DFT results

At the PBE level, SnGe₃Si₈ (P1) shows a hole effective mass (harmonic mean over directions) of 0.169 m0. At the MS2 level, Al3PAs2 (I-4m2) shows a theoretical maximum gap around the Fermi energy of 1.813 eV and a theoretical energy separation between the highest filled and lowest empty states of 1.813 eV. At the PET-MAD-S 1.6 (machine-learned potential) level, YLuN₂ (P4/mmm) shows a volume of 14.0 Å³/atom. At the PBEsol level, NiCuAl₂ (P4/mmm) shows a density of states N(E) averaged over approximately EF ± 0.2 eV of 0.235 states/eV per atom. At the LDA level, a neutral tellurium-site vacancy (V_Te) (site 5 of 7) in GeBi₂Sb₂Te₇ (P3m1) (supercell size: 36 atoms, reference: pure elements) shows a formation energy E_f of 2.10 eV. At the SevenNet-l3i5 (machine-learned potential) level, Ge2HfSiN4O2 (P1) (remark: doubtful: the cell and its end members may not have kept one structure) shows a mixing energy relative to GeSiN₂O and GeHfN₂O in the Cm structure of 33.45 meV atom⁻¹. At the r2SCAN level, a fluorine atom occupying a boron lattice site (F_B) (site 2 of 2) in ThCr₂B₆ (Immm) (doped with 8.33% fluorine) shows a cell parameter a of 3.113 angstrom, a lattice constant b of 6.677 angstrom, a c of 8.501 angstrom, a ⟨d⟩ from the doped site to its 3 NNs of 2.088 angstrom and a volume change per atom of 4.059 %. At the HSE06@PBE level, a two-dimensional structure of PbSe (Cmcm) (3-layer stack) shows a conduction band minimum below the vacuum level of 3.34 eV. In experiments on PbSe (Fm-3m), the electron affinity is 4.2 eV. According to PBE, CrMnTe₂(112̄0) (R3m) (slab thickness = 8.9 Å) has an electron work function of 4.76 eV. At the PBE level, ordered Ge₀.₅Si₀.₅O₂(0 1 0) (Cc) (slab thickness = 13.3 Å) shows a theoretical Eg (direct) of 1.369 eV. According to PBE, a neutral oxygen-site vacancy (V_O) (next to 2 Ti) in BaTiO₃ (Pm) (30-site supercell) has a net μ_spin per cell of 0.000 Bohr magnetons and a max. atomic spin moment ms of 0.000 Bohr magnetons. According to PET-OMat-S (machine-learned potential), Zn3InSe3S (P4/mmm) has a formation enthalpy of -0.41 eV per atom. At the PBE level, AlAsO4 (P3121) shows a cell parameter a of 5.141 angstrom, a c of 11.47 angstrom, a density of 3.149 g/cm³, an average nearest-neighbor distance of 1.715 angstrom and an average nearest-neighbor distance around As (CN = 4) of 1.706 angstrom. Experiment gives AlAsO4 (P3121) a = 5.028, c = 11.228 Å (low-quartz type, single crystal, 300 K, single-crystal X-ray diffraction) and a density of 3.359 g/cm³ (trigonal). At the MACE-MPA-0 (machine-learned potential) level, Hf₃WO₈(0 1 0) (Cmmm) (slab thickness = 3.5 Å) shows a surface energy of 1.32 J m-2. At the LDA level, CoNiB₂(1 0 0) (Pmn2₁) (slab thickness = 5.9 Å) (remark: doubtful: it includes the strain energy of another functional's geometry) shows a surface energy of 3.43 J m-2. At the optB88-vdW level, TiVGe₄(1 1 0) (F222) (slab thickness = 8.5 Å) shows a density of states N(E) averaged over approximately EF ± 0.2 eV of 0.603 states/eV per atom, a spin polarisation near the Fermi level of 8.88 % and a max. atomic spin moment ms of 1.617 Bohr magnetons.